r²SCAN+rVV10 predicts that the (312) face of ordered ZnSe0.2S0.8 in No. 82 has a surface energy of 0.66 J m⁻².
r²SCAN0 predicts that YF3 (yttrium trifluoride) in No. 165 (remark: without LO-TO splitting) has a highest optical phonon frequency at Γ of 497 cm-1. When YF3 (Pnma) is measured, the highest zone-centre phonon is 514 cm⁻¹ (295 K, polarized Raman).